HSE predicts that the (110) surface of CaV3O8 (C2/m) (14.0 Å film) has a total magnetic moment per atom of 0.08 μB per atom. r²SCAN predicts that MgFeF$_{4}$ (001) (C2/c) (slab thickness = 3.6 Å) has a total magnetic moment per atom of 0.67 μB per atom. GGA-PBEsol predicts that the (100) facet of YMn2Ge2 (I4/mmm) (film thickness 5.8 Å) has a total magnetic moment per atom of 0.86 μB per atom. r²SCAN gives the (001) surface of V4AlSe8 (F-43m) (15.1 Å film) a total magnetic moment per atom of 0.54 μB per atom. r²SCAN predicts that the (100) surface of FeCo3 (I4/mmm) (7.0 Å film) has a total magnetic moment per atom of 2.13 μB per atom. TASK predicts that Rb$_{2}$ReI$_{6}$ (111) (Fm$\bar{3}$m) (slab thickness = 19.4 Å) (remark: not the ground state) has a total magnetic moment per atom of 0.33 μB per atom. r²SCAN+SOC gives BaVF$_{6}$ (11$\bar{2}$0) (R$\bar{3}$) (slab thickness = 3.7 Å) a total magnetic moment per atom of 0.12 μB per atom. DFT-LDA gives a slab cut parallel to the (001) plane of Fe$_{4}$Zn$_{3}$ (film thickness ~10 Å, {100}-oriented with respect to the parent cubic axes, Ag in place of the outermost Zn) a total magnetic moment per atom of 1.29 μB per atom. r²SCAN predicts that Sr$_{2}$FeReO$_{6}$ (100) (I4/m) (slab thickness = 11.0 Å) (remark: doubtful) has a total magnetic moment per atom of 0.30 μB per atom. PBEsol+SOC predicts that SrCoRuGe$_{2}$ (100) (I$\bar{4}$m2) (slab thickness = 4.1 Å) has a total magnetic moment per atom of 0.28 μB per atom. Experiment gives Fe2CoSi (F-43m) a saturation moment per atom of 1.22 μB (polycrystal, 5 K, SQUID magnetometry at 5 T). r²SCAN predicts that Fe$_{2}$CoSi (I4/mmm) has a total magnetic moment per atom of 1.63 μB per atom. GGA-PBEsol predicts that K$_{2}$NiCl$_{4}$ (001) (I4/mmm) (slab thickness = 15.0 Å) has a total magnetic moment per atom of 0.04 μB per atom. r²SCAN gives the (11-20) surface of Eu2PI (R-3m) (4.3 Å film) a total magnetic moment per atom of 3.50 μB per atom. GGA-PBEsol predicts that the (010) surface of Sr2UCu2S5 (C2/m) (7.8 Å film) has a total magnetic moment per atom of 0.20 μB per atom. GGA-PBEsol gives ScTi$_{2}$Co$_{3}$ (P4/mmm) a total magnetic moment per atom of 0.22 μB per atom. r²SCAN gives CuFe4Pd2Ni (P4/mmm) a total magnetic moment per atom of 1.65 μB per atom. HSE gives the (110) surface of Co5CuGa4 (P4/mmm) (4.0 Å film) a total magnetic moment per atom of 0.86 μB per atom. r²SCAN+rVV10 gives Ni$_{7}$Al (100) (I4/mmm) (slab thickness = 7.0 Å) a total magnetic moment per atom of 0.52 μB per atom. GGA-PBEsol gives the (100) surface of MnCoNi2 (I4/mmm) (6.9 Å film) a total magnetic moment per atom of 1.48 μB per atom. HSE predicts that Al$_{2}$VO$_{5}$ (001) (Cmcm) (slab thickness = 4.8 Å) has a total magnetic moment per atom of 0.12 μB per atom. BEEF-vdW predicts that Sr$_{4}$TiRuO$_{8}$ (Cmmm) has a total magnetic moment per atom of 0.14 μB per atom. HSE predicts that CoPdNi$_{2}$ (11$\bar{2}$0) (P$\bar{6}$m2) (slab thickness = 7.7 Å) (remark: doubtful: the run may have ended in a false, metastable or unconverged electronic or spin state) has a total magnetic moment per atom of 1.05 μB per atom. r²SCAN predicts that BaRuCoO$_{5}$ (110) (C2/c) (slab thickness = 10.4 Å) (remark: doubtful) has a total magnetic moment per atom of 0.13 μB per atom. r²SCAN gives MnSnSb$_{2}$O$_{8}$ (010) (Cmmm) (slab thickness = 10.2 Å) (remark: not the ground state) a total magnetic moment per atom of 0.41 μB per atom. r²SCAN predicts that the (010) surface of Ti5V3C2N2 (Cm) (10.2 Å film) has a total magnetic moment per atom of 0.26 μB per atom. MS1 predicts that the (001) surface of Ca3FeN3 (Cmcm) (9.9 Å film) has a total magnetic moment per atom of 0.43 μB per atom. HISS predicts that Pt5Ni7 (C2/m) has a total magnetic moment per atom of 0.74 μB per atom. PBEsol+SOC gives the (001) surface of NpS (Fm-3m) (8.1 Å film) a total magnetic moment per atom of 1.73 μB per atom. GGA-PBEsol gives GdFeO3-type YVO$_{3}$ a total magnetic moment per atom of 0.40 μB per atom. HSEsol gives W4ReS9Te (Cm) a total magnetic moment per atom of 0.07 μB per atom. r²SCAN+rVV10 predicts that Mn$_{2}$SnS$_{6}$ (C2/m) has a total magnetic moment per atom of 0.67 μB per atom. HSE predicts that the (100) facet of Cs2IrCl4Br2 (I4/mmm) (film thickness 14.8 Å) has a total magnetic moment per atom of 0.11 μB per atom.